Calculated properties

Ti2CrFe [Fm-3m] by PBEsol => net magnetic moment 0.36 μB per atom
tetragonal BCCo₂In₂Ni₄ [I4/mmm, tetragonal], cell parameters taken from Ir₂Ni₄In₂BC by PBEsol => net magnetic moment 0.18 μB per atom
hexagonal Ga₂In₆Mn [P-62m, hexagonal] by LDA => net magnetic moment 0.41 μB per atom
cubic Br₆Cs₂Mo [Fm-3m, cubic] by r²SCAN => net magnetic moment 0.22 μB per atom
orthorhombic HfO₈V₃ [Immm, orthorhombic] by LDA => net magnetic moment 0.25 μB per atom
trigonal Fe₂In₃ [P-3m1, trigonal] by r²SCAN => net magnetic moment 0.97 μB per atom
hexagonal iron germanide [P6/mmm, hexagonal], -3.6% uniaxial strain parallel to [1-100] by HSE06 => net magnetic moment 1.32 μB per atom [experiment: unstrained FeGe (cubic B20, P213): saturation moment per atom = 0.5 μB]
trigonal Bi₂Mn₂Sr [P-3m1, trigonal] by HSE06 (remark: not the ground state) => net magnetic moment 2.00 μB per atom